First-principles data

When Zr5Pb3 (P63/mcm) is measured, a = 8.529, c = 5.852 Å (diffraction). At the r2SCAN+rVV10 level, Zr5Pb3 (space group P63/mcm) shows a lattice constant a of 8.596 Å and a lattice constant c of 5.838 Å. At the hybrid DFT (HSE06) level, MnNb2O6 (space group Pbcn) shows a spin moment of Mn of 4.24 μB. Measurements on CsBr (Pm-3m) find a shear modulus of 8.8 GPa (cubic, 293 K, polycrystal average from single-crystal data), a Young's modulus of 23 GPa (cubic, 293 K, polycrystal average from single-crystal data), a Poisson's ratio of 0.263 (CsCl type, single crystal, 286 K, Hill average of single-crystal constants, ultrasonic pulse), a C11 of 30.7 GPa (CsCl type, single crystal, 298 K) and a C12 of 8.4 GPa (single crystal, 293 K, ultrasonic). According to AM05, CsCl-type CsBr (space group Pm-3m, no. 221) has an isotropic shear modulus of 6.90 GPa, an isotropic Young's modulus of 17.4 GPa, an isotropic Poisson's ratio of 0.258, an elastic constant C11 of 27.0 GPa, an elastic constant C12 of 4.5 GPa and an elastic constant C13 of 4.5 GPa. Experiment gives YS (Fm-3m) a C44 of 30 GPa. According to SCAN, rocksalt YS has an elastic constant C33 of 244 GPa, an elastic constant C44 of 25.3 GPa and an elastic constant C66 of 25.3 GPa. Experiment gives Co1 P1 (Pnma) a formation enthalpy of -146 kJ/mol (298 K). At the r2SCAN+D3 level, orthorhombic Co1 P1 (space group Pnma, no. 62) shows a formation energy of -0.6 eV/atom. When Na3PS4 (P-421c) is measured, the highest zone-centre phonon is 570 cm⁻¹ (powder, 100 K, Raman). At the RPBE level, tetragonal Na3PS4 (space group P-421c) (remark: without LO-TO splitting) shows a highest zone-center phonon of 533 cm-1. At the DFT (r2SCAN) level, hcp Mg (space group P6₃/mmc, no. 194) (remark: the same as without the splitting, since it has no polar mode) shows a highest phonon at Γ with LO-TO splitting of 264 cm⁻¹. Measurements on Cs1 Hg1 Se3 Y1 (Cmcm) find a band gap of 2.54 eV (orthorhombic, single crystal, (001) face, measured on (001) crystal face). At the r2SCAN+rVV10's gap plus its shift to 300 K, by r2SCAN's harmonic phonons, and in part a learned potential's expansion of a structure that it relaxed and DFT didn't level, orthorhombic Cs1 Hg1 Se3 Y1 (space group Cmcm, no. 63) (on the r2SCAN+rVV10 structure) shows a computed band gap of 1.6 eV. In the lab, Cs5P5Se12 (P-4) shows a = 13.968, c = 7.546 Å (292 K, diffraction). At the revPBE level, Cs5P5Se12 (space group P-4) shows a lattice constant a of 14.817 Å and a lattice constant c of 8.062 Å. Experimentally, Ti2O3 (R-3c) has a formation enthalpy of -1518 kJ/mol (298 K). According to DFT (r2SCAN), corundum-type Ti₂O₃ (space group R-3c, no. 167) has a formation energy of -3.2 eV/atom. In the lab, F4 Sn1 (I4/mmm) shows a volume of 13.01 Å³/atom (diffraction). At the LAK level, tetragonal F4 Sn1 (space group I4/mmm, no. 139) shows a volume of 13 Å³/atom. Experiment gives EuPO4 (P21/c) a volume of 11.73 Å³/atom (diffraction). At the r2SCAN+D4 level, monoclinic EuPO₄ shows a volume of 12 Å³/atom. According to hybrid DFT (HSE06), rocksalt KH has a computed band gap of 4.5 eV. In experiments on BaMn2Sb2 (I4/mmm), the band gap is 0.41 eV (tetragonal ThCr2Si2-type, four-probe electrical resistivity). According to r2SCANh, BaMn2Sb2 (space group I4/mmm) has a computed band gap of 1.0 eV. In the lab, BeAlSiO4(OH) (P21/c) shows a bulk modulus of 159 GPa (euclase, single crystal, isothermal, pressure derivative assumed 4, static compression). According to r2SCAN0, euclase (BeAlSiO₄(OH)) has a bulk modulus of 166 GPa. According to B3LYP, orthorhombic Rh2 Si1 (space group Pnma, no. 62) has a formation energy of -0.8 eV/atom.